Co3Ni4Cu (space group No. 156)
functional: EAM (force field)
shear modulus (Hill average): 69.58 GPa
Young's modulus (Hill average): 182.7 GPa
elastic constant C11: 279.6 GPa
elastic constant C12: 139.3 GPa
elastic constant C13: 86.99 GPa
elastic constant C33: 280.5 GPa

bromargyrite (AgBr)
functional: MACE-MPA-0 (machine-learned potential)
shear modulus (Hill average): 8.43 GPa
Young's modulus (Hill average): 23.70 GPa
elastic constant C11: 55.05 GPa
elastic constant C12: 35.01 GPa
elastic constant C44: 7.51 GPa
Poisson's ratio (Hill average): 0.405
observed: shear modulus 8.8 GPa, Young's modulus 25.3 GPa, C11 56.2 GPa (rock salt, single crystal), C12 33 GPa (single crystal, 293 K, ultrasonic), C44 7.2 GPa (300 K), Poisson's ratio 0.399 (rock salt, single crystal, 300 K, Hill average of measured single-crystal constants, ultrasonic pulse)